Simulation summary

1. inverse spinel In2MgO4 [Imma], Ag atom occupying a Mg lattice site (Ag_Mg), sublattice concentration 1/4: r2SCAN ΔE_sub 6.48 eV
2. AlGaAu2Ba [Cmme], Cd atom occupying an Au lattice site (Cd_Au) (4-fold site), sublattice concentration 1/12: PBEsol ΔE_sub 0.87 eV
3. ZrSi2O6 [C2/c], (001) surface, 5.1 Å film: HSE06 calculated direct band gap 5.304 eV
4. La3Zn2Al [P4/mmm]: r²SCAN+SOC atomic volume 26.9 Å³/atom
5. Ca2ZrPt3Ge4 [P-4m2], neutral Pt vacancy (8-fold site), 30-atom cell: HSE06 electronic DOS in a window of about ±0.4 eV centered on the Fermi energy 0.376 states/eV per atom
6. CoIr2Mo [Amm2], neutral missing Co atom (v_Co), simulation box of 32 atoms: HSE12s electronic DOS in a window of about ±0.4 eV centered on the Fermi energy 0.464 states/eV per atom, near-EF spin polarization 4.28 %, net spin magnetization integrated over the cell 13.33 μ_B, maximum spin magnetic moment on a single atom 2.424 μ_B
7. OsRbCsO4 [I-4]: PBEsol stiffness matrix element C33 18.75 GPa, stiffness matrix element C44 2.10 GPa, isotropic Poisson ratio (VRH) 0.399, polycrystalline longitudinal elastic wave velocity vl 2.155 km/s, aggregate shear-wave velocity VS 0.885 km/s, elastic-constant Debye temperature TD 100.2 K
8. ordered Ga0.25Al0.75Sb [I-42m], In atom occupying an Al lattice site (In_Al) (site 1 of 3), sublattice concentration 1/12: r²SCAN+D3(BJ) calculated largest gap near EF 1.062 eV, calculated E_gap (HOMO-LUMO) 1.062 eV
9. YLaO3 [P6/mmm], N atom occupying an O lattice site (N_O), sublattice concentration 1/18: LDA net spin magnetization integrated over the cell 1 μ_B
10. ordered Ti5Ge1.5Si1.5 [P-62m], Al atom occupying a Si lattice site (Al_Si), sublattice concentration 1/6: PBEsol electronic DOS in a window of about ±0.4 eV centered on the Fermi energy 0.718 states/eV per atom
11. Ta5V2C7 [R-3m], W substituting for Ta (site 3 of 3), 20% W: r2SCAN electronic DOS in a window of about ±0.4 eV centered on the Fermi energy 0.413 states/eV per atom
12. MnMgP [P4/nmm]: LDA calculated Eg 0.00 eV
13. Pd5MnS [P4/mmm]: optPBE-vdW electronic DOS in a window of about ±0.4 eV centered on the Fermi energy 0.463 states/eV per atom, near-EF spin polarization 13.13 %, maximum spin magnetic moment on a single atom 4.059 μ_B
14. AlB2 [P6/mmm], O substituting for B, 1 in 36: PBEsol electronic DOS in a window of about ±0.4 eV centered on the Fermi energy 0.120 states/eV per atom
15. kesterite ZnCu2GeS4 [I-4], Ti atom occupying a Ge lattice site (Ti_Ge), sublattice concentration 1/4: RS-DDH calculated largest gap near EF 1.794 eV, calculated E_gap (HOMO-LUMO) 1.794 eV [expt.: undoped ZnCu2GeS4 (I-4): band gap 2.25 eV (single crystal, spectroscopic ellipsometry at room temperature)]
16. Sn2CuCo [P-6m2]: r2SCAN atomic volume 17.6 Å³/atom
17. In2Ni6N [Fm-3m], (111) surface plane, film 13.0 angstroms in thickness: HSE06 calculated Eg 0.00 eV
18. Rb3NaRu2O8 [P-3m1], neutral Rb vacancy (6-fold site), 42-atom cell: r2SCAN mean outward relaxation of the nearest neighbours around the defect 0.129 Å, largest displacement magnitude among host-lattice atoms 0.130 Å
19. Al9NbTi2 [I4/mmm], Hf atom occupying a Ti lattice site (Hf_Ti), sublattice concentration 1/8: AM05 (remark: doubtful: it includes the strain energy of another functional's geometry) ΔE_sub 0.11 eV
20. Sn2CuNiPd4 [Pmmm], neutral Pd on the Sn site (Pd_Sn), simulation box of 32 atoms: r2SCAN mean outward relaxation of the nearest neighbours around the defect -0.007 Å, largest displacement magnitude among host-lattice atoms 0.058 Å
21. BaScCuTe3 [Cmcm], neutral H interstitial, 36-atom cell, from the pure elements: HSE06 (remark: doubtful: it includes the strain energy of another functional's geometry) formation energy E_f 1.86 eV
22. Co5RuGe2Si [Amm2]: PBEsol atomic volume 11.5 Å³/atom
23. Hf6C5 [R-3m], neutral Hf vacancy (site 2 of 3), 33-atom cell: r2SCAN electronic DOS in a window of about ±0.4 eV centered on the Fermi energy 0.313 states/eV per atom
24. SnCuPdSc [F-43m]: PBEsol electronic DOS in a window of about ±0.2 eV centered on the Fermi energy 0.365 states/eV per atom, mean Fermi speed 5.388 10⁵ m/s, Voigt–Reuss–Hill shear modulus 32.23 GPa, Young's modulus (Voigt–Reuss–Hill average) 89.19 GPa, stiffness matrix element C11 140.7 GPa, stiffness matrix element C12 121.2 GPa